{"compound": "AlB2-type TaB2", "space_group": "P6/mmm", "experiment": "volume = 8.81 Å³/atom (diffraction)", "method": "DFT (PBEsol)", "volume [Å³/atom]": 9.0}
{"compound": "ZrTi2CoSi4", "space_group": "Pm", "method": "revPBE", "density of states within about 0.2 eV of the Fermi level [states/eV per atom]": 0.647}